{"compound": "monoclinic ordered GaP0.6As0.4", "space_group": "Cm", "system": "at 1 gigapascals", "method": "LDA", "average volume per atom [Å³/atom]": 20.6}
{"compound": "tetragonal TaSc2Ru3", "space_group": "P4/mmm", "system": "fixed TaTi2Ru3 cell", "method": "LDA", "electronic DOS in a window of about ±0.2 eV centered on the Fermi energy [states/eV per atom]": 0.293}
{"compound": "triclinic PSe2S3F", "space_group": "P1", "method": "HSE06+D3(BJ)", "average volume per atom [Å³/atom]": 23.5}
{"compound": "cubic CdAl2", "space_group": "Fm-3m", "method": "HSE12+SOC", "C44 [GPa]": 20.85, "VRH Poisson's ratio": 0.433}
{"compound": "hexagonal RbVBr3", "space_group": "P63/mmc", "method": "MACE-MPA-0 (machine-learned potential)", "remark": "not the ground state", "average volume per atom [Å³/atom]": 32.8, "measured": "volume 29.85 Å³/atom (diffraction)"}
{"compound": "rhombohedral CsBrCl2", "space_group": "R-3m", "method": "PET-MAD-S 1.6 (machine-learned potential)", "compression modulus [GPa]": 12}
{"compound": "hexagonal TiS", "space_group": "P-6m2", "method": "PBEsol+DMFT", "maximum PM-phase persistent d-shell moment [μ_B]": 0.027, "maximum instantaneous local moment of a d shell [μ_B]": 1.575, "quasiparticle mass renormalisation": 1.241}
{"compound": "cubic Zr4BN3", "space_group": "Pm-3m", "method": "PET-OMAD-S (machine-learned potential)", "average volume per atom [Å³/atom]": 12.3}
{"compound": "tetragonal AlB2N3", "space_group": "I-4m2", "method": "PBEsol", "remark": "without LO-TO splitting", "highest phonon wavenumber at q = 0 (without LO–TO splitting) [cm⁻¹]": 1105}
{"compound": "wolframite-type MgMoO4", "method": "r²SCAN", "static dielectric constant ε_0": 14.5, "measured": "MgMoO4 (C2/m): static permittivity 7 (polycrystal, microwave measurement)"}
{"compound": "CsZn2BO3Cl2", "space_group": "R32", "system": "-1% biaxial strain in the (0001) plane", "method": "r²SCAN", "E_strain [meV/atom]": 1.400, "direction-averaged in-plane stress σ_ip (positive for tension) [GPa]": -0.963}
{"compound": "rhombohedral ordered PbS0.8Te0.2", "space_group": "R-3m", "method": "HISS", "computed E_g (direct) [eV]": 1.007}